Calculated properties

## reaction Al(CH3CH(CH2)CH3)(dmap)* → Al(dmap)* + CH3CH(CH2)CH3* on Al/Ni-terminated NiAl(110), dmap: 1-dimethylamino-2-propoxide
rev-vdW-DF2 results
remark: this method puts whole depositions too far uphill
reaction energy for separately adsorbed reactants and products: 0.88 eV

## polar orthorhombic ZrO2 (space group Pca2_1) with 3.12% of the cations replaced by Nb and 1.56% of the anions replaced by N, σ = 0, single SQS configuration, Zr31NbO63N
HSE06 hybrid DFT results
remark: not checked against measurements
bulk modulus (Voigt–Reuss–Hill average): 205 GPa
shear modulus (Voigt–Reuss–Hill average): 108 GPa

## cyclo[CH2CH2CH2CH2CHCH]* on Ir(111)
optB88-vdW//rev-vdW-DF2 results
remark: the same calculation in rev-vdW-DF2 missed its lab check on binding energies
adsorption free energy in the harmonic approximation at 200 °C and 10 Pa: 0.01 eV
adsorption free energy in the harmonic approximation at 300 °C and 10 Pa: 0.29 eV
adsorption free energy in the harmonic approximation at 400 °C and 10 Pa: 0.57 eV

## OH-terminated amorphous HfO2 (6.7 OH nm⁻²), reaction O-H* + MoCl5 → O-MoCl4* + HCl at a full inhibitor layer of butylphosphonic acid (bound by BuPO3H2 + OH* → PC4H10O3* + H2O; 3.3 per nm²), less one molecule per cell,, 1.19 nm² periodic slab model
HSE06-D3(BJ)//r2SCAN+rVV10 results
remark: not checked against measurements; from a constrained structure, not a true saddle; one patch of a glass that a learned potential made
transition-state energy relative to the separated reactants: -1.07 eV
reaction barrier from the adsorbed state: 0.46 eV
ΔETS = ETS(with inhibitor) − ETS(without inhibitor), best site on each surface: 1.29 eV

## gas-phase dissociation MoCpBr → MoCp + Br
PBE0-D3(BJ)//ωB97X-D3(BJ) results
remark: not checked against measurements
bond dissociation energy at 0 K: 4.68 eV

## α-cristobalite SiO2(101) with 4.9 single Si-OH groups per nm², reaction Hf-O-H* + ZnEt2 → Hf-O-ZnEt* + C2H6 (next cycle's ligand exchange; following O-H* + HfCl4 → O-HfCl3* + HCl and then O-HfCl3* + H2O → O-HfCl2(OH)* + HCl and then O-HfCl2(OH)* + H2O → O-HfCl(OH)2* + HCl and then O-HfCl(OH)2* + H2O → O-Hf(OH)3* + HCl; the grafted Hf is bonded to one O and one OH of the surface), 1.63 nm² simulation cell
r2SCAN+rVV10 results
Zn-O bond length of the newly formed bond in the product: 1.84 Å

## an adlayer of SiCl on Pt(111), 1.29 nm² cell
r2SCAN+rVV10//rev-vdW-DF2 results
remark: the surface itself rearranges; at best metastable in rev-vdW-DF2
mean energy of formation per adspecies at a surface density of 8.6 nm⁻², relative to SiH4(g), HCl(g) and H2(g): -2.92 eV
mean energy of formation per adspecies at a surface density of 9.3 nm⁻², relative to SiH4(g), HCl(g) and H2(g): -2.70 eV

## B19 WIr (Pmma), axes b < a < c
DFT (PBEsol) results
cell parameter a: 4.441 Å
lattice parameter b: 2.757 Å
lattice parameter c: 4.807 Å
lab value: a = 4.452, b = 2.76, c = 4.811 Å (on the paper's own axes)

## CaRh2P2 (I4/mmm), r2SCAN structure
HSE06 + Boltzmann transport with a constant relaxation time results
remark: the same calculation in r2SCAN missed its lab check on Hall coefficients for a constant mean free path; so anisotropic that a polycrystal's value can lie far from the mean
ordinary RH at 295 K (H ∥ a, low-field limit, negative if electron-like): -3.77 ×10⁻¹⁰ m³/C
ordinary part of the weak-field Hall coefficient at 295 K for H//c (RH < 0 if electron-like): 1.29 ×10⁻¹⁰ m³/C
ordinary RH at 295 K (low-field limit, directional average, negative if electron-like): -2.08 ×10⁻¹⁰ m³/C

## bare Mo(110), one impact of a neutral 5 eV H atom, incident along the normal, on a line that passes 0.87 Å from Mo at the top and 0.84 Å from Mo 2.1 Å below the top, slab at 0 K, depths below the host's highest atom, negative above it
r2SCAN molecular dynamics results
remark: one trajectory, not a mean; leaves out the loss to the electrons, which may be larger
distance from the projectile to the nearest atom at 0.3 fs: 2.85 Å
distance from the projectile to the nearest atom at 2.1 fs: 2.25 Å
distance from the projectile to the nearest atom at 3.8 fs: 1.68 Å
distance from the projectile to the nearest atom at 5.6 fs: 1.24 Å
distance from the projectile to the nearest atom at 5.9 fs: 1.22 Å
distance from the projectile to the nearest atom at 7.7 fs: 1.50 Å

## clean (010)-oriented NiSi surface (Pnma convention, b shorter than a and c), surface Si atom (bonded to 4 Ni and Si, and to P of the adsorbate; 0.1 Å above the adsorbate-free surface's top heavy atom; one of 2 alike) beside reacted PCl3 (split into Cl2P (on Ni and Si) and Cl (on Si)), θ = 0.89 nm⁻²
r2SCAN ΔSCF on r2SCAN+rVV10 geometries results
remark: its lab check passed, but had no case like this; the thin slab distorts; the surface is metastable, as it has a lower form; other products may be lower
BE(Si 2p3/2) relative to the Fermi edge with single-line experimental calibration: 99.48 eV
Si 2p3/2 binding energy shift relative to the substrate peak: -0.09 eV
initial-state term of ΔEB(Si 2p3/2) relative to the substrate line: -0.11 eV
core-hole screening contribution to the Si 2p3/2 BE shift relative to the substrate signal: 0.02 eV

## interstitial C at the coincidence interface of Al-terminated θ-CuAl2(001) with two sheets of graphene, one solute atom per 1.08 nm², matched at 3:20 surface cells, rotated by 15°, graphene strained by 3.5% and -0.4%
rev-vdW-DF2 results
remark: the same calculation in r2SCAN missed its lab check; an idealized interface, with no sites tried inside the graphene
Rice-Wang embrittlement energy per solute atom, signed negative for embrittlers and positive for cohesion enhancers, solute ending up on the CuAl2 fracture surface: -0.03 eV

## amorphous In-Ga-Zn oxide (In:Ga:Zn = 10:1:1), In atom (bonded to 6 O at 2.15 to 2.26 Å), defect-free, quenched sample 3
r2SCAN with semicore states results
remark: such values missed their lab check, which had only other elements; a learned potential made the glass
indium-115 quadrupolar coupling C_Q: -138 MHz

## OH-terminated amorphous Al2O3 (7.2 OH nm⁻²), MoCl5 adsorbed on a full inhibitor layer of (dimethylamino)dimethyl(octyl)silane (bound by SiMe2(nOct)(NMe2) + H* → SiC10H23* + C2H7N; 2.7 per nm²), less one molecule per cell,, 1.11 nm² periodic slab model
rev-vdW-DF2//r2SCAN+rVV10 results
remark: not checked against measurements; energies may be too low, as the slab itself rearranged; it binds more strongly between the inhibitors; one patch of a glass that a learned potential made; the slab has a lower form
ΔE_ads for the molecularly adsorbed state (negative = stable): -0.75 eV

## an isolated pair of neutral Fe and Sr atoms, lowest electronic state found, head-on collision, by centre-of-mass energy
scalar-relativistic PBE0 results
remark: not checked against measurements
minimum interatomic separation R_min in a collision at 1 eV: 2.136 Å
minimum interatomic separation R_min in a collision at 3 eV: 1.779 Å
minimum interatomic separation R_min in a collision at 10 eV: 1.499 Å
minimum interatomic separation R_min in a collision at 30 eV: 1.262 Å
minimum interatomic separation R_min in a collision at 100 eV: 1.009 Å
minimum interatomic separation R_min in a collision at 300 eV: 0.800 Å

## MoAl5 (R-3c), r2SCAN-relaxed structure
LAK + Boltzmann transport with a constant mean free path results
remark: not checked against measurements
orbital contribution to the transverse MR ratio (3-axis avg., B·λ = 100 T·nm): 1.9 %
orbital contribution to the transverse MR ratio (3-axis avg., B·λ = 1000 T·nm): 33 %
longitudinal orbital MR ratio [ρ(B) − ρ(0)]/ρ(0) at Bℓ = 100 T nm, three-axis mean: 0.84 %
longitudinal orbital MR ratio [ρ(B) − ρ(0)]/ρ(0) at Bℓ = 1000 T nm, three-axis mean: 18 %